KEuGeS4 (space group P21)
functional: LAK
lattice constant a: 6.756 Å
lattice constant b: 6.840 Å
lattice constant c: 8.523 Å
cell angle β: 107.06 degrees

olivine-type Cd2GeO4 (space group Pnma)
functional: vdW-DF2
lattice constant a: 11.525 Å
lattice constant b: 6.801 Å
lattice constant c: 5.382 Å
experiment: a = 11.12, b = 6.57, c = 5.19 Å (diffraction, on the paper's own axes)

Ba3Tb2P4S16 (space group Pbcn)
functional: r²SCAN+D3
lattice constant a: 19.108 Å
lattice constant b: 10.254 Å
lattice constant c: 12.616 Å
experiment: a = 19.113, b = 10.261, c = 12.616 Å (293 K, diffraction, on the paper's own axes)

disodium oxide (space group Fm-3m)
functional: r2SCAN meta-GGA
lattice constant a: 5.482 Å
experiment: a = 5.561 Å (antifluorite)

KIn(TeO₃)₂ (space group Pnma)
functional: revPBE+D3
lattice constant a: 13.262 Å
lattice constant b: 5.920 Å
lattice constant c: 8.239 Å
experiment: a = 13.304, b = 5.834, c = 8.251 Å (298 K, diffraction, on the paper's own axes)

dicobalt boride (space group I4/mcm)
functional: r²SCAN+D3
lattice constant a: 4.903 Å
lattice constant c: 4.239 Å
experiment: a = 5.02, c = 4.22 Å (tetragonal CuAl2-type)

NbS₂Cl₂ (space group C2/m)
functional: SCAN
lattice constant a: 6.299 Å
lattice constant b: 11.120 Å
lattice constant c: 6.849 Å
cell angle β: 110.97 degrees
experiment: a = 6.278, b = 11.091, c = 6.693 Å (crystal structure determination, on the paper's own axes)

Li₂Pd₃B (space group P4₃32)
functional: optB86b-vdW
lattice constant a: 6.778 Å
experiment: a = 6.753 Å

dolomite CaMg(CO3)2 (space group R-3)
functional: r²SCAN+D3
lattice constant a: 4.799 Å
lattice constant c: 15.837 Å
experiment: a = 4.808, c = 16.01 Å (dolomite, hexagonal axes)

diboron trisulfide-I
functional: BLYP
remark: it relaxed far from the starting structure
lattice constant a: 9.113 Å
lattice constant b: 11.025 Å
lattice constant c: 24.318 Å
cell angle β: 62.89 degrees

antigorite m = 17 (Mg₄₈Si₃₄O₈₅(OH)₆₂)
functional: r²SCAN+rVV10
lattice constant a: 7.198 Å
lattice constant b: 9.212 Å
lattice constant c: 43.269 Å
cell angle β: 91.17 degrees

cubic uranium mononitride
functional: revPBE
lattice constant a: 4.889 Å
experiment: a = 4.89 Å (rocksalt, 300 K)

barium copper sulfur fluoride (space group P4/nmm)
functional: optB86b-vdW
lattice constant a: 4.085 Å
lattice constant c: 8.982 Å
experiment: a = 4.123, c = 9.033 Å

chiolite (Na₅Al₃F₁₄)
functional: r²SCAN+D4
lattice constant a: 6.937 Å
lattice constant c: 10.338 Å
experiment: a = 7, c = 10.39 Å (chiolite, powder, 298 K, X-ray diffraction)

orthorhombic YFeO3 (space group Pnma)
functional: revTPSS
lattice constant a: 5.633 Å
lattice constant b: 7.583 Å
lattice constant c: 5.256 Å
experiment: a = 5.588, b = 7.595, c = 5.274 Å (diffraction, on the paper's own axes)

La₂ZrS₅ (space group Pnma)
functional: r2SCAN meta-GGA
lattice constant a: 11.599 Å
lattice constant b: 8.224 Å
lattice constant c: 7.445 Å
experiment: a = 11.478, b = 8.201, c = 7.38 Å (100 K, diffraction, on the paper's own axes)